With SevenNet-0+D3(BJ) (machine-learned potential), we obtain for lead(II) zirconate in P4mm, No. 99 (under biaxial strain of +3.6% in the (100) plane) an E$_{strained}$ − E$_{unstrained}$ of 22.87 meV/atom and a mean in-plane stress (negative in compression) of 6.143 GPa.

Experimentally, PbSe2O5 (P21/c) has a volume of 15.58 Å³/atom (295 K, diffraction). With DFT (PBE), we obtain for PbSe2O5 in P21/c an atomic volume of 16.4 Å^3/atom.

Calculations on the Ag-Cu-In compound AgCu$_{6}$In$_{5}$ in P3m1, No. 156 with DFT (PBEsol) yield an average DOS within approximately ±0.4 eV of the Fermi level of 0.347 states/eV per atom.

With DFT (PBE), we obtain for the cesium bismuth tantalum chloride Cs$_{4}$BiTaCl$_{12}$ in R-3m, No. 166 (under biaxial strain of +1% in the (0001) plane) (remark: doubtful: the result may have an error that comes from the set-up or the analysis) an electron effective mass of 5.29 m₀.

With GFN1-xTB (tight binding), we obtain for Ga$_{3}$PAs$_{2}$ in P3m1, No. 156 an atomic volume of 23.5 Å^3/atom.

With DFT (PBEsol), we obtain for InAlAsSb in Pmm2, No. 25 a ΔE vs. Pm order of -5.085 meV/atom.

Calculations on the Ag-Cu-Al compound Ag$_{2}$CuAl in P3m1, No. 156 (+1.6% [11-20] uniaxial strain) with DFT (PBEsol) yield an average DOS within approximately ±0.2 eV of the Fermi level of 0.210 states/eV per atom, an E$_{strained}$ − E$_{unstrained}$ of 1.389 meV/atom and a σ (uniaxial, tension positive) of 1.558 GPa.

With SevenNet-0 (machine-learned potential), we obtain for TiVO4 in P21/c a ΔE vs. Pmn21 order of 1.709 meV/atom.

Calculations on an atomically thin sheet of stannous selenide (in-plane ε$_{xx}$ = ε$_{yy}$ = -2%) with DFT (PBE) (remark: doubtful) yield a maximum first-shell Se–neighbour separation r$_{max}$ of 3.115 Å.

Calculations on the yttrium lutetium oxide YLuO$_{3}$ in P3m1, No. 156 (+2.4% [0001] uniaxial strain) with AM05 yield a calculated min. direct gap of 4.426 eV.

Calculations on the Ti-Ta compound TiTa in Cmmm, No. 65 with DFT (r2SCAN) yield an average DOS within approximately ±0.2 eV of the Fermi level of 1.706 states/eV per atom and a mean Fermi velocity ⟨v$_{F}$⟩ of 3.574 10⁵ m/s.

Calculations on MgGa$_{2}$GeN$_{4}$ in I-4, No. 82 (under biaxial strain of +1.5% in the (001) plane) with DFT (PBEsol) yield an ε$_{⊥}$ (normal to the (001) plane) of -1.679 %.

Calculations on the Pd-Ag-Li compound Pd$_{2}$AgLi in Fm-3m, No. 225 (same cell size and shape as Pd$_{2}$AgCu) with DFT (PBEsol) yield an average nearest-neighbor distance of 2.654 Å and an average of the 8 shortest interatomic distances from the Li site of 2.654 Å.

Calculations on the titanium niobium nitride Ti$_{5}$NbN$_{6}$ in C2/m, No. 12 (under biaxial strain of +3% in the (001) plane) with DFT (PBEsol) yield an atomic volume of 9.9 Å^3/atom.

Calculations on the indium aluminum arsenide In$_{5}$AlAs$_{6}$ in P-4m2, No. 115 (at 6 GPa) with PET-MAD-S 1.6 (machine-learned potential) yield an atomic volume of 25.2 Å^3/atom.

With DFT (PBEsol), we obtain for Mn$_{2}$SSe in P-6m2, No. 187 (at 10 GPa) (remark: doubtful) an average DOS within approximately ±0.2 eV of the Fermi level of 0.324 states/eV per atom.

Calculations on a freestanding sheet of ordered CuGaSe0.5S0.5Te with DFT (PBE) yield an average DOS within approximately ±0.2 eV of the Fermi level of 0.231 states/eV per atom.

Calculations on GaAlInB$_{5}$N$_{8}$ in Pm, No. 6 (biaxially strained by -2.25% in the (001) plane, cell otherwise fixed) with HSE06@PBE yield a calculated band gap E$_{g}$ of 4.05 eV.

Calculations on the iron cobalt boride FeCoB$_{2}$ in P2$_{1}$/m, No. 11 (under biaxial strain of +2.4% in the (010) plane) with vdW-DF-C09 yield a highest spin moment of any atom of 0.986 μ_B.

With DFT (PBEsol), we obtain for AgGaZr2O6 in P4/mmm a calculated band gap E$_{g}$ of 0.00 eV.

With PET-OMat-S (machine-learned potential), we obtain for the In-Sn compound In$_{5}$Sn in C2/m, No. 12 (under biaxial strain of -0.75% in the (010) plane) (remark: doubtful: it relaxed to a cell whose proportions differ from the given one's by over 8%) an atomic volume of 27.6 Å^3/atom.

Calculations on the sodium vanadium oxide NaVO$_{2}$ in C2/m, No. 12 (under biaxial strain of +1.6% in the (100) plane) with r2SCAN+rVV10 yield a magnetization M of 0.00 μ_B/atom.

With DFT (r2SCAN), we obtain for Ti4CN3 in C2/m (+1.6% uniaxial strain along [100]) a calculated band gap E$_{g}$ of 0.00 eV.

Calculations on an atomically thin sheet of Ga$_{2}$Se$_{2}$Te with DFT-LDA yield an average DOS within approximately ±0.2 eV of the Fermi level of 0.267 states/eV per atom.